r²SCAN gives Zr2TaMoC4 (space group C2/m) (-1.5% biaxial strain in the (100) plane) a lattice constant a of 10.80 Å, a lattice constant b of 3.162 Å, a lattice constant c of 5.485 Å, a density of 9.127 g/cm³, a mean distance to the nearest neighbour of 2.235 Å and a shortest distance from C to its first shell of neighbours of 2.212 Å.
PBEsol gives AlInN2 (space group I-42d, no. 122) (ε_biax = +2.4% in the (001) plane) (remark: doubtful) a static permittivity of 11.3.
PBEsol predicts that Al2GaScN4 (space group P-42m, no. 111) has a hole mass (harmonic mean over directions) of 2.802 m_e, a shear modulus (Hill average) of 76.93 GPa, a Young's modulus (Hill average) of 202.1 GPa, an elastic constant C11 of 238.5 GPa and an elastic constant C12 of 148.2 GPa.
PBEsol gives MoTaC2 (space group P4/mmm, no. 123) (cell parameters taken from TaNbC2) an elastic constant C13 of 120.3 GPa, an elastic constant C33 of 655.9 GPa, an elastic constant C44 of 157.6 GPa, a Poisson's ratio (Hill average) of 0.235, a longitudinal speed of sound in a polycrystal of 6.974 km/s and a transverse speed of sound in a polycrystal of 4.105 km/s.
MACE-MPA-0 (machine-learned potential) gives NbLi4O4 (space group I4/m, no. 87) (uniaxial strain ∥ [100]: +1.5%) an energy relative to the unstrained cell of 0.513 meV/atom and a uniaxial stress, positive in tension of 0.988 GPa.
rev-vdW-DF2 gives rhombohedral graphite (C) (space group R-3m) (started as R-3m) a volume of 8.7 Å³ per atom. When C (R-3m) is measured, the volume is 8.74 Å³/atom (diffraction).
PBE gives NiCoHfSi2 (space group I-4m2, no. 119) a volume of 13.5 Å³ per atom.
PBE predicts that AgIn (space group Pm-3m) has a volume of 21.8 Å³ per atom.
PBE gives lead(II) zirconate (PbZrO3) (space group P4mm, no. 99) a density of 7.734 g/cm³, a mean distance to the nearest neighbour of 2.141 Å, a lattice constant a of 4.151 Å, a lattice constant c of 4.316 Å and a shortest distance from Pb to another atom of 2.566 Å. When PbZrO3 (Pbam) is measured, the density is 8.3 g/cm³.
PBE+D3(BJ) gives Hf5S2Se8 (space group P-3m1, no. 164) (ε_biax = +3% in the (0001) plane) a theoretical smallest direct gap of 1.107 eV.
PBE predicts that Pd2CoSb (space group P-3m1, no. 164) has a net moment of 0.00 μB per atom.
MACE-MPA-0 (machine-learned potential) predicts that L12-ordered Fe3Pd has a lowest optical phonon at the zone centre (negative if imaginary) of 125.5 cm⁻¹.
r²SCAN predicts that LiNiIrO4 (space group P1) has a net moment of 0.00 μB per atom.
LDA gives Ti3ZrS8 (space group P-4m2, no. 115) a volume of 19.1 Å³ per atom.
LDA predicts that ZrHfCl8 (space group P2, no. 3) (+1.5% biaxial strain in (001), no Poisson relaxation) (remark: doubtful) has a mean electron mass of 4.88 electron masses.
PBE+D3(BJ) predicts that CrWO6 (space group Pm, no. 6) (remark: without LO-TO splitting) has a top optical phonon of 1031 cm⁻¹.
r²SCAN predicts that BaPbTi2O6 (space group Pmm2) (remark: doubtful: it relaxed to a cell whose proportions differ from the given one's by over 8%) has a hole mass (harmonic mean over directions) of 1.208 m_e.
PBE+U predicts that VNaCsO3 (space group Cmcm, no. 63) has a theoretical gap between filled and empty bands at the mesh's k-points, which can be wider than the band gap (0 if under 0.1 eV) of 2.29 eV.
mBJ predicts that BaSrHf2O6 (space group Imm2) (on the lattice of BaSrTi2O6) has a mean electron mass of 0.66 electron masses.
LDA gives fcc metallic silver a bulk modulus of 139 GPa. When Ag (Fm-3m) is measured, the bulk modulus is 103.6 GPa (fcc, 298 K).
SCAN gives cubic strontium zirconium trioxide a theoretical band gap of 3.88 eV.
PBEsol gives novgorodovaite (CaCH2O3Cl) (ε_biax = +1% in the (001) plane) (remark: doubtful) a mean electron mass of 4.24 electron masses.
PBE+D3(BJ) predicts that SnVSe4 (space group P-3m1, no. 164) (cell parameters taken from VSnS4) has a density of states within about 0.2 eV of the Fermi level of 0.365 states/eV per atom, a spin polarisation near the Fermi level of 27.63 % and a largest spin moment on one atom of 1.005 μB.
PBE0 gives ScInN2 (space group P3m1, no. 156) (P3m1 atomic arrangement with 25% mixed pairs) a theoretical band gap of 2.90 eV.
PBE predicts that ReWS4 (space group P-6m2, no. 187) (remark: doubtful: it includes the strain energy of another functional's geometry) has an energy of formation of -0.60 eV per atom.
SevenNet-l3i5 (machine-learned potential) predicts that Cr2WHfN4 (space group P3m1) has a volume of 9.8 Å³ per atom.
rev-vdW-DF2 predicts that V2WC3 (space group P-62c) has a density of states within about 0.4 eV of the Fermi level of 0.771 states/eV per atom.
HSE06@PBE gives Sb4S4BrI3 (space group Pm, no. 6) (uniaxial [001] strain of +1%, laterally clamped) (remark: doubtful: the step to a band edge, which was taken from another method's bands, may not hold here) a theoretical smallest direct gap of 2.253 eV.
PBEsol gives lanthanum orthotantalate (LaTaO4) (space group Cmmm, no. 65) a lowest optical phonon at the zone centre (negative if imaginary) of -150.2 cm⁻¹, a mean electronic relative permittivity of 5.060 and a long-wavelength refractive index (mean over directions) of 2.249. Experimentally, LaTaO4 (monoclinic P21/c) has an electronic permittivity of 4.63 (ceramic, 300 K, infrared reflectivity fit).
rSCAN predicts that Ge3Si (space group P3m1) (-1.5% biaxial strain in the (0001) plane) has a volume of 21.6 Å³ per atom.
PBEsol predicts that InGaPSb (space group C2/m, no. 12) has a mean distance from the P site to its 8 nearest neighbours of 2.932 Å.
PBEsol predicts that γ′-Fe4C has a net moment of 1.59 μB per atom.